{"compound": "SrBeI4", "space_group": "P21/m", "method": "r²SCAN+rVV10", "V/N [A^3/atom]": 38.5}
{"compound": "Ba8IrAu2", "space_group": "C2/m", "method": "r2SCAN", "V/N [A^3/atom]": 50.1}
{"compound": "MgH4C4O6", "space_group": "C2/c", "method": "r2SCAN", "V/N [A^3/atom]": 9.5, "measured": "volume = 9.47 Å³/atom (293 K, diffraction)"}
{"compound": "Ti3V2N4", "space_group": "C2/m", "method": "r2SCAN", "V/N [A^3/atom]": 10.0}
{"compound": "Hf3Nb2Ir3", "space_group": "P63/mcm", "method": "r2SCAN", "V/N [A^3/atom]": 18.1}
{"compound": "FeCr2SeS3", "space_group": "Cm", "method": "r2SCAN", "V/N [A^3/atom]": 17.6}
{"compound": "ZnGeF4", "space_group": "P-1", "method": "r²SCAN+rVV10", "V/N [A^3/atom]": 13.1}
{"compound": "SrGaSi", "space_group": "Pmmm", "method": "r2SCAN", "V/N [A^3/atom]": 23.9}